DFT results

When ScPtSn (P-62c) is measured, the volume is 19.13 Å³/atom (diffraction). Within r²SCAN, hexagonal Sc-Pt-Sn compound ScPtSn (P-62m) is found to have a mean atomic volume of 19.6 Å3/atom.